Simulation summary

Task: estimate the r2SCAN+rVV10 result for monoclinic Th8BiBa22TlS56 (Cm, No. 8).
Answer: average volume per atom 28 Å³/atom

Q: What does r2SCAN0 give for monoclinic MgAl15Hf7O40P (Pm, No. 6)?
A: The E_f is -3.4 eV per atom.

Q: What does r2SCAN+U+rVV10 give for Ni6Mo2Sb2O17 (R32)?
A: The bulk modulus B is 92 GPa.

Q: What does r2SCAN+U, at the excited state's structure give for hexagonal Sr5P3O12Cl (P63/m, No. 176)?
A: The energy separation from the Eu²⁺ 5d level up to the CBM is 0.89 eV.

Task: estimate the r2SCAN result for SnGeF6 (R-3).
Answer: mass density 4.11 g/cc and E_coh per atom 4.00 eV per atom

Q: What does r2SCAN give for the (100) surface of Pr10Ge6O27 (P1) (remark: may be polar)?
A: The surface energy σ is 1.4 J/m2.

Q: What does r2SCAN give for hexagonal Y3NaC2 (P63/mmc, No. 194)?
A: The mass density is 3.61 g/cc, the energy above the convex hull of competing phases is 24 meV/atom, the E_coh per atom is 5.12 eV per atom and the D(E_F) is 0.30 per eV per atom.

Task: estimate the G0W0 with spin-orbit coupling result for HgCd3Ge2Si2P8 (P-4).
Answer: computed E_gap 2.0 eV

Q: What does r2SCAN give for La3Ga3Mo2O12 (P1)?
A: The mass density is 6.82 g/cc, the energy above the convex hull of competing phases is 170 meV/atom and the E_coh per atom is 5.83 eV per atom.

Q: What does r2SCAN give for tetragonal Ti4MnO10 (I41/a, No. 88)?
A: The modulus of elasticity in shear is 70 GPa and the elastic modulus (E) is 187 GPa.

Task: estimate the r2SCAN result for Y2Ni2I (P63/mmc).
Answer: E_f -0.7 eV per atom

Task: estimate the HSE06 result for triclinic Hf4CaO9 (P-1, No. 2).
Answer: computed E_gap 6.2 eV

Task: estimate the r2SCAN+rVV10 result for LaTh3C4 (Cm) (remark: with spin-orbit coupling).
Answer: energy above the convex hull of competing phases 75 meV/atom

Q: What does HSE06 give for HgOS (P1)?
A: The computed direct band gap is 2.85 eV.

Task: estimate the r2SCAN+rVV10 result for hexagonal InTe (P63/mmc, No. 194).
Answer: bulk modulus B 23 GPa
Experimentally, InTe (I4/mcm) has a bulk modulus of 28.7 GPa (high-pressure diffraction).

Task: estimate the r2SCAN result for a (101) slab of monoclinic ZnPd2Si (P21, No. 4).
Answer: work function 4.6 eV

Task: estimate the r2SCAN+rVV10 result for trigonal SiH (P-3m1, No. 164) (remark: no self-trapped carrier was found).
Answer: self-trapping energy of the hole polaron 0.00 eV

Task: estimate the RPBE result for orthorhombic OsRu2W (Cmcm, No. 63) (slab: large) (remark: −0.40 eV on another face).
Answer: RPBE adsorption energy of N relative to that of O -0.09 eV

Task: estimate the r2SCANh result for rhombohedral Sn2Cu2Ir3Zr3Sc2Sb3 (R3m, No. 160).
Answer: total magnetic moment per atom 0.0 μB/atom

Task: estimate the r2SCAN result for a (01-18) slab of rhombohedral Cu2La2Te (R-3m, No. 166).
Answer: work function 3.5 eV

Task: estimate the r2SCAN+rVV10 result for monoclinic Zn2HgSe3 (Cc, No. 9).
Answer: mass density 6.44 g/cc, energy above the convex hull of competing phases 15 meV/atom and E_coh per atom 2.64 eV per atom

Task: estimate the r2SCAN+U result for Mg4InV3P16O48 (P-1).
Answer: E_f -2.5 eV per atom

Task: estimate the r2SCAN+U+rVV10 result for monoclinic ReCuO4 (P21/c, No. 14).
Answer: average surface energy of the equilibrium crystal shape 0.44 J/m2, fraction of the Wulff shape covered by the predominant {hkl} family 37 %, flatness of the equilibrium crystal habit 1.65, elongation of the Wulff polyhedron 1.12, equilibrium crystal shape (ECS) sphericity Ψ 0.88 and 5 nm particle formation energy -1.427 eV per atom

Task: estimate the r2SCAN+rVV10 result for the (100) surface of K3Al2SbTe3 (C2) (atoms: as cut).
Answer: IE (semilocal DFT) 2.22 eV and depth of the conduction band minimum below the vacuum level in semilocal DFT 0.28 eV